Computed values

| Crystal | Space group | System | Method | Remark | Result | expt. |
|---|---|---|---|---|---|---|
| rhombohedral RbLaO$_2$ | R-3m | - | DFT (PBE) | - | hole eff. mass (directional harmonic avg.) 1.164 m0 | - |
| orthorhombic K$_2$TaVO$_6$ | Amm2 | -1.5% biaxial strain in the (001) plane | DFT (PBEsol) | doubtful | hole eff. mass (directional harmonic avg.) 1.674 m0 | - |
| ScInN2 | P4/mmm | - | DFT (PBE) | doubtful | hole eff. mass (directional harmonic avg.) 0.536 m0 | - |
| monoclinic Si$_5$GeN$_8$ | Pm | - | DFT-LDA | - | hole eff. mass (directional harmonic avg.) 1.028 m0 | - |
| monoclinic HgZn$_5$S$_4$Se$_2$ | Cm | +1.5% biaxial strain in the (001) plane, other dimensions held | PBE+D3 | - | hole eff. mass (directional harmonic avg.) 0.386 m0 | - |
| rhombohedral CsLiNb$_2$O$_6$ | R3m | - | vdW-DF-C09 | - | hole eff. mass (directional harmonic avg.) 1.824 m0 | - |
| CdZrO3 | R3c | +3% uniaxial strain along [1-100], other dimensions held | DFT (PBEsol) | - | hole eff. mass (directional harmonic avg.) 2.384 m0; total energy per atom referenced to zero strain 9.887 meV per atom; uniaxial stress σ (positive in tension) 8.209 GPa | - |
| tetragonal AgCuAl$_2$Se$_4$ | I-4 | - | SCAN | - | hole eff. mass (directional harmonic avg.) 0.479 m0 | - |
| hexagonal caesium selenide (Cs$_2$Se) | P6$_3$/mmc | at 0.5 GPa | GLLB-SC | - | hole eff. mass (directional harmonic avg.) 1.138 m0 | - |
| rhombohedral Pb$_2$HfZrO$_6$ | R3m | -0.5% uniaxial strain along [11-20] | DFT (PBE) | doubtful | hole eff. mass (directional harmonic avg.) 0.752 m0 | - |
| orthorhombic WMoS$_4$ | Pmma | at 1 GPa | r2SCAN+rVV10 | - | hole eff. mass (directional harmonic avg.) 0.676 m0 | - |
| rhombohedral SrSc$_2$TiO$_6$ | R32 | - | DFT-LDA | doubtful | hole eff. mass (directional harmonic avg.) 1.527 m0 | - |
| SnGeSi2O8 | Pmmm | +0.8% uniaxial strain along [010] | rSCAN | - | hole eff. mass (directional harmonic avg.) 1.451 m0; total energy per atom referenced to zero strain 0.814 meV per atom; uniaxial stress σ (positive in tension) 3.999 GPa | - |
| tetragonal YSc$_2$AlN$_4$ | I-4m2 | -0.75% biaxial strain in the (001) plane | DFT (PBEsol) | doubtful: the gap is so narrow that the bands may be inverted | hole eff. mass (directional harmonic avg.) 0.283 m0 | - |
| delafossite copper(I) aluminate | R-3m | - | SCAN | doubtful | hole eff. mass (directional harmonic avg.) 2.239 m0 | hole mass 0.9 m_e (delafossite 3R, single crystal, in the basal plane, 300 K, ARPES) |
| monoclinic Sc$_4$Ga$_3$BN$_8$ | Pm | - | DFT (PBE) | doubtful | hole eff. mass (directional harmonic avg.) 2.718 m0 | - |